Calculated properties

1. Zn$_3$HgS$_4$ in P3m1, gold incorporated on the zinc sublattice (site 5 of 6), 5.56% Au doping: r2SCAN (remark: doubtful) calculated maximum bandgap in the neighbourhood of the Fermi energy 1.116 eV
2. Hf$_4$CN(100) in Cmmm, thickness t = 15.2 Å: SevenNet-0 (machine-learned potential) surface energy γ 1.9 J/m2
3. orthorhombic GeS in Pnma, two-dimensional crystal, 2-layer slab: r2SCAN+rVV10 ionization energy 5.1 eV [experiment: GeS (orthorhombic (GeS-type, Pnma)): ionisation energy = 5.7 eV (photoemission)]
4. GaIn$_2$PAs$_2$ in P3m1: PBE+D4 calculated E$_{gap}$ (HOMO-LUMO) 0.000 eV
5. β-GaN(110), thickness t = 6.4 Å: HSE06@PBE calculated electronic band gap 2.6 eV [experiment: bulk GaN (cubic, F-43m): band gap = 3.23 eV (300 K)]
6. willemite-II Si$_3$N$_4$, carbon incorporated on the nitrogen sublattice, 6.25% C doping: PBE lattice constant a 6.534 Å, average distance from the impurity site to the 3 nearest atoms 1.834 Å, ΔV/V (per-atom volumes) 1.197 %
7. AlAs, slab cut parallel to the (10-10) plane, thickness ≈ 14 Å, P substituted for the outermost As: PBE+D3(BJ) ionization energy 5.7 eV
8. Sn2AuAg4In5 in Cm: PET-MAD-S 1.6 (machine-learned potential) compression modulus 52 GPa
9. Zr$_3$HfCN$_3$ in P3m1: PET-OMAD-S (machine-learned potential) compression modulus 223 GPa
10. CuCo(100) in C2/m, thickness t = 14.4 Å: MEAM (force field) surface energy γ 1.5 J/m2
11. MoW$_2$Nb in Cmm2: PBE density of states within about 0.2 eV of the Fermi energy 0.418 states/eV per atom, mean Fermi velocity ⟨v$_F$⟩ 7.277 10⁵ m/s
12. Ga$_6$In$_2$Te$_2$SbSe$_5$ in Pm, near configuration: PET-OMat-S+D3(BJ) (machine-learned potential) binding energy E$_b$ of the defect pair (negative for attraction) 0.152 eV